gallium(III) antimonide, -4.5% (111) biaxial strain, out-of-plane dimension fixed by GGA-PBE (remark: without LO-TO splitting) => top optical phonon 239 cm-1; vs lab value: unstrained GaSb (zinc blende, F-43m): highest zone-centre phonon 225.6 cm⁻¹ (Raman scattering)
1T-PtSe2 [P-3m1] by LDA => density of states within about 0.2 eV of the Fermi level 0.257 states/eV per atom, shear modulus (Hill average) 40.41 GPa, Young's modulus (Hill average) 103.5 GPa, elastic constant C11 190.9 GPa, elastic constant C12 72.41 GPa, elastic constant C13 53.48 GPa
GeScInTe<sub>4</sub> [R3m] by PET-MAD-S 1.6 (machine-learned potential) (remark: doubtful: it includes the strain energy of another functional's geometry) => energy of formation -0.6 eV/atom
Cu<sub>9</sub>Cr<sub>2</sub>Sb<sub>3</sub> [Pm] by GGA-PBE => energy of formation 0.1 eV/atom
cubic perovskite caesium cadmium fluoride [Pm-3m], (001) in-plane biaxial strain of +2% by GW (G0W0 from PBE) => theoretical smallest direct gap 7.126 eV
ZnMgO<sub>2</sub> [R3m] by HSE06@PBE => theoretical smallest direct gap 3.341 eV; vs lab value: ZnMgO2 (alloy, P63mc): band gap 4.5 eV (film)
Bi<sub>2</sub>FeSe<sub>4</sub>, two-dimensional crystal, +3% in-plane biaxial strain by WC => work function 5.0 eV
Mg<sub>2</sub>AsI [R3m] by LDA => theoretical band gap 0.6 eV
ZnHgS<sub>2</sub> [R3m], under 2 GPa pressure by GGA-PBE => lattice constant a 3.980 Å, lattice constant c 19.83 Å, density 6.044 g/cm³, mean distance to the nearest neighbour 2.391 Å, shortest distance from Zn to its first shell of neighbours 2.319 Å, longest distance from Zn to its first shell of neighbours 2.399 Å
Al<sub>2</sub>GaP<sub>3</sub> [Cc], (010) in-plane biaxial strain of +2.4% by GFN1-xTB (tight binding) => energy relative to the unstrained cell 10.75 meV/atom, mean in-plane stress, positive in tension 3.227 GPa
Zn<sub>4</sub>GeSiO<sub>8</sub> [I-4] by MACE-MPA-0+D3(BJ) (machine-learned potential) => volume 12 Å³/atom
Sr<sub>3</sub>BaSi<sub>4</sub>N<sub>8</sub> [Cm], (001) in-plane biaxial strain of +3% by revPBE+D3(BJ) => hole mass (harmonic mean over directions) 0.852 m_e
Ni2GaSn3 [Fd-3m] by GGA-PBE => volume 19 Å³/atom
NiCoHfSi<sub>2</sub> [I-4m2], (001) in-plane biaxial strain of +2.4% by GGA-PBE => density of states within about 0.2 eV of the Fermi level 0.824 states/eV per atom
Nb<sub>4</sub>AsP<sub>3</sub> [C2], under +1.5% shear between [001] and [010] by GGA-PBEsol (remark: doubtful) => density of states within about 0.2 eV of the Fermi level 0.125 states/eV per atom
Mo4SSe5Te2 [P3m1], +0.8% biaxial strain in the (0001) plane by PBE+D3(BJ) (remark: doubtful: the gap is so narrow that the bands may be inverted) => mean electron mass 0.67 m_e